First-principles data

manganese aluminum silicide Mn2AlSi in P4/mmm, no. 123 by optPBE-vdW (remark: without LO-TO splitting) → maximum zone-center phonon frequency (no LO-TO splitting) 335 cm⁻¹
CsCl-type AuMg, (001) in-plane biaxial strain of +0.75% by HSE06 (remark: doubtful: the k-mesh, or the interpolation on it, may be too coarse; without LO-TO splitting) → maximum zone-center phonon frequency (no LO-TO splitting) 194 cm⁻¹
Pb2HgSeTe2 in P1 by MACE-MPA-0 (machine-learned potential) (remark: without LO-TO splitting) → maximum zone-center phonon frequency (no LO-TO splitting) 129 cm⁻¹
Mg5HgO6 in P-6m2 by SevenNet-0 (machine-learned potential) (remark: without LO-TO splitting) → maximum zone-center phonon frequency (no LO-TO splitting) 555 cm⁻¹
Ge3PbC4 in P-6m2, no. 187 by GFN1-xTB (tight binding) (remark: doubtful: it relaxed to a cell whose proportions differ from the given one's by over 8%; without LO-TO splitting) → maximum zone-center phonon frequency (no LO-TO splitting) 1099 cm⁻¹
CsMg4PAs2 in P4/mmm, no. 123, (100) in-plane biaxial strain of -2% by MACE-MPA-0 (machine-learned potential) (remark: without LO-TO splitting) → maximum zone-center phonon frequency (no LO-TO splitting) 289 cm⁻¹
elpasolite Cs2KCuF6 by HSE06 (remark: without LO-TO splitting) → maximum zone-center phonon frequency (no LO-TO splitting) 493 cm⁻¹
ordered CaAuP0.5As0.5 in P3m1, no. 156, pressure: 4 GPa by r2SCAN (remark: without LO-TO splitting) → maximum zone-center phonon frequency (no LO-TO splitting) 250 cm⁻¹
ordered Rb0.5Na0.5InBr2 in P2/m, no. 10 by MACE-MPA-0 (machine-learned potential) (remark: without LO-TO splitting) → maximum zone-center phonon frequency (no LO-TO splitting) 109 cm⁻¹
D022 VPt3 in I4/mmm, no. 139, uniaxial strain ε = +1.5% along [110] by HSEsol (remark: without LO-TO splitting) → maximum zone-center phonon frequency (no LO-TO splitting) 213 cm⁻¹
scheelite-type BaMoO4 in I4_1/a, no. 88, uniaxial strain ε = +2.4% along [100] by PBEsol (remark: without LO-TO splitting) → maximum zone-center phonon frequency (no LO-TO splitting) 891 cm⁻¹ [experiment: unstrained BaMoO4 (I41/a): highest zone-centre phonon = 892 cm⁻¹ (spontaneous Raman)]
cesium copper carbide CsCuC2 in P4_2/mmc, no. 131, uniaxial strain ε = -0.75% along [110] by r2SCAN (remark: without LO-TO splitting) → maximum zone-center phonon frequency (no LO-TO splitting) 1984 cm⁻¹ [experiment: unstrained CsCuC2 (P42/mmc): highest zone-centre phonon = 1945 cm⁻¹ (powder, Raman)]
Hf2CuPdAl2 in C2/m by PBEsol (remark: without LO-TO splitting) → maximum zone-center phonon frequency (no LO-TO splitting) 443 cm⁻¹
Pd-Zn compound PdZn7 in Fm-3m, no. 225 by PET-OMAD-S (machine-learned potential) (remark: without LO-TO splitting) → maximum zone-center phonon frequency (no LO-TO splitting) 224 cm⁻¹
Ca-Ti-Au compound CaTi2Au3 in P4/mmm, no. 123 by PBEsol (remark: without LO-TO splitting) → maximum zone-center phonon frequency (no LO-TO splitting) 210 cm⁻¹
V-Pt compound VPt in P4/mmm, no. 123, (100) in-plane biaxial strain of +4.5% by r2SCAN (remark: without LO-TO splitting) → maximum zone-center phonon frequency (no LO-TO splitting) 169 cm⁻¹
strontium zirconium nitride SrZrN2 in P4/nmm, no. 129, in the SrTiN2 lattice by PBEsol (remark: without LO-TO splitting) → maximum zone-center phonon frequency (no LO-TO splitting) 861 cm⁻¹
Al3BP3As in Pmm2, no. 25 by r2SCAN (remark: without LO-TO splitting) → maximum zone-center phonon frequency (no LO-TO splitting) 637 cm⁻¹
1T-HfSe2 in P-3m1 by LDA (remark: without LO-TO splitting) → maximum zone-center phonon frequency (no LO-TO splitting) 220 cm⁻¹
Ta-Nb-Cr-Mo compound TaNb2Cr2Mo in Cmmm, no. 65, (010) in-plane biaxial strain of -1.2% by CHGNet 0.3.0 (machine-learned potential) (remark: without LO-TO splitting) → maximum zone-center phonon frequency (no LO-TO splitting) 264 cm⁻¹
Mg2CdZnS4 in R3m by r2SCAN (remark: without LO-TO splitting) → maximum zone-center phonon frequency (no LO-TO splitting) 376 cm⁻¹
NbPt2Se3Te3 in P3m1, no. 156 by r2SCAN+D3(BJ) (remark: without LO-TO splitting) → maximum zone-center phonon frequency (no LO-TO splitting) 251 cm⁻¹
C54 TiGe2, uniaxial strain ε = -1% along [001] by r2SCAN (remark: without LO-TO splitting) → maximum zone-center phonon frequency (no LO-TO splitting) 326 cm⁻¹
CsScGeBr6 in P312, no. 149 by r2SCAN+D3(BJ) (remark: without LO-TO splitting) → maximum zone-center phonon frequency (no LO-TO splitting) 257 cm⁻¹